compound, symmetry, system, experiment, functional, average volume per atom [Å³ per atom]
triclinic F6KTi2, No. 2, -, -, r2SCAN+U, 14.9
TaV2Si, Ama2, -, -, DFT-r2SCAN, 14.1
tetragonal MnPt2Rh, No. 123, -, -, r2SCAN+rVV10, 14.4
tetragonal H4La3Mn2Si2, No. 139, -, -, DFT-r2SCAN, 16.8
Si3B4O12, R3, -, -, DFT-PBE, 27.2
RbCaSb, P-6m2, -, -, r2SCAN+rVV10, 44.2
monoclinic Ga3Pd7, No. 12, -, -, DFT-PBE, 15.1
rhombohedral CrFe2O6V, No. 146, -, -, r2SCAN+U, 10.0
orthorhombic K2Pd3Te4, No. 69, -, -, DFT-r2SCAN, 30.6
tetragonal Al2Cu3Mn2Zn, No. 115, -, -, DFT-r2SCAN, 13.2
orthorhombic CuO3Y, No. 62, -, -, DFT-r2SCAN, 11.2
rhombohedral BiKPt3S2, No. 166, -, -, r2SCAN+rVV10, 23.9
monoclinic P3RhSi3, No. 8, -, -, DFT-r2SCAN, 16.7
monoclinic Mn5O9, No. 12, -, -, r2SCAN+U, 10.1
rhombohedral La2O12Rb3Ta3, No. 166, -, -, DFT-r2SCAN, 14.5
trigonal Li2Se2Sn, No. 164, -, -, HSEsol, 21.5
orthorhombic As2Zn3, No. 41, -, As2Zn3 (Pn-3m): volume = 19.61 Å³/atom (diffraction), DFT-HSE06, 20.7
monoclinic CuF6Na3, No. 14, -, -, DFT-PBE, 12.8
tetragonal BaGeLi2Se4, No. 121, -, -, r2SCAN+rVV10, 25.4
tetragonal BiOBr, P4/nmm, -, volume = 20.64 Å³/atom (diffraction), vdW-DF-cx, 20.8
Ba2Bi2MnO6, Imm2, -, -, DFT-r2SCAN, 17.4
rhombohedral Ca2Mo3O8, No. 160, -, -, DFT-r2SCAN, 12.4
Pd5Br2Cl8, C2/m, -, -, r2SCAN+rVV10, 23.6
orthorhombic NaRb6SbTe, No. 44, -, -, DFT-r2SCAN, 60.0
FeRh2O5H, P-3m1, -, -, r2SCAN+rVV10, 9.9
orthorhombic AsMnNi, No. 62, -, -, DFT-r2SCAN, 13.9
triclinic Co2F12K5, No. 1, -, -, r2SCAN+U, 15.8
cubic BeW3, No. 223, -, -, DFT-PBE, 14.5
hexagonal B2Os3Y, No. 191, -, -, DFT-r2SCAN, 13.3
orthorhombic BMo3, No. 63, -, -, DFT-r2SCAN, 13.0
orthorhombic AlLaS3, No. 63, no spin, -, DFT-PBE, 20.5
BaLu2F8, I-4m2, -, -, DFT-PBE, 17.2